Formula; Symmetry; System; Theory; Remark; Calculated bandgap [eV]; experimental value
GeBiSbTe4; R3m; -; HSE06; -; 0.41; GeBiSbTe4 (trigonal, R-3m): band gap = 0.2 eV
Sb2SeTe2; R3m; -; r²SCAN+rVV10; -; 0.21; Sb2SeTe2 (alloy, R-3m): band gap = 0.24 eV (300 K, infrared transmission)
Ce2SnSiO8; I-4m2; -; PBE; -; 1.33; -
TaB2; -; thin film exposing the (11-20) face, ~9 Å thick; LDA; -; 0.00; -
ReMoO6; P4/mmm; -; PBE; -; 0.00; -
AlIn2NP2; Pm; -; PBE0; -; 1.18; -
(0 1 0) Pb2ZrTiO6 surface; Amm2; film thickness 8.0 Å; HSEsol; -; 3.78; -
(0 1 0) Ga3AlS6 surface; Cm; film thickness 7.3 Å; PBE+D3; doubtful: the cells may differ in a second way, such as a distortion that only some of them made, so their differences needn't come from the stated change; 1.47; -